Computed values

Calculations on FeMnAs (P4/nmm) with PBEsol yield a ΔHf of -0.19 eV per atom.

Calculations on MgS2 (R-3m) with PBEsol yield a cell volume per atom of 20.2 Å^3/atom.

With PBEsol, we obtain for CuPtNi (P3m1) a ΔHf of -0.02 eV per atom.

With PBE, we obtain for zinc-blende AlP (F-43m) (-3% biaxial strain in the (110) plane, other dimensions held) an E_strain of 25.21 meV atom⁻¹ and an average in-plane stress (tensile positive) of -6.757 GPa.

Calculations on a free-standing 2D crystal of SnGeBi4Se8 with r²SCAN (remark: doubtful) yield a conduction band minimum below the vacuum level of 5.73 eV.

Calculations on perovskite TaSrNO2 (I4/mcm) (+3% biaxial strain in the (100) plane) with r²SCAN (remark: doubtful) yield an electron effective mass of 0.43 m_e.

Calculations on Zn3SSeTe (Imm2) with PET-OMat-S (machine-learned potential) yield a cell volume per atom of 24.3 Å^3/atom.

With PBE0@PBE, we obtain for InGa2Al3N6 (P3m1) (-2% uniaxial strain along [0001]) a calculated electronic band gap of 3.23 eV.

With PBE+U, we obtain for Tl7EuRb2 (Cmcm) an a of 5.326 Å, a unit-cell parameter b of 12.71 Å and a unit-cell edge length c of 21.40 Å.

With PBE, we obtain for R8 Ge (R-3) a cell volume per atom of 21.6 Å^3/atom. When Ge (Fd-3m) is measured, the volume is 22.64 Å³/atom (298 K, diffraction).

Calculations on AlCu2LaO4 (C2/m) (at 5 GPa) with PBEsol yield an a of 11.27 Å, a unit-cell parameter b of 3.198 Å, a unit-cell edge length c of 5.881 Å, a ρ_calc of 5.646 g/cm^3, a ⟨dNN⟩ of 1.877 Å and a shortest Al–neighbor distance in the first coordination shell of 1.852 Å.

Calculations on CoIrRuW (Pmmm) with LAK yield a density of states within about 0.2 eV of the Fermi energy of 0.420 states/eV per atom and a Fermi-surface average of vF of 5.162 10⁵ m/s.

Calculations on Ga2SrAs2 (P2_1/c) with PET-OMat-S (machine-learned potential) yield a bulk modulus K of 40 GPa.

Calculations on Sn2TiS3Se3 (P3m1) (-0.8% biaxial strain in the (0001) plane) with rev-vdW-DF2 yield a density of states within about 0.2 eV of the Fermi energy of 0.093 states/eV per atom, an E_strain of 1.403 meV atom⁻¹ and an average in-plane stress (tensile positive) of -1.110 GPa.

With PET-MAD-S 1.6 (machine-learned potential), we obtain for Cd4Pb4S7Se (Cm) a ΔHf of -0.65 eV per atom.

With PBE, we obtain for GaInO3 (R-3) (-3% uniaxial strain along [11-20]) a unit-cell edge length c of 14.42 Å, a ρ_calc of 6.702 g/cm^3, a ⟨dNN⟩ of 1.997 Å, a shortest In–neighbor distance in the first coordination shell of 2.115 Å, a maximum first-shell In–neighbour separation r_max of 2.342 Å and a mean strain normal to the load axis of 1.081 %.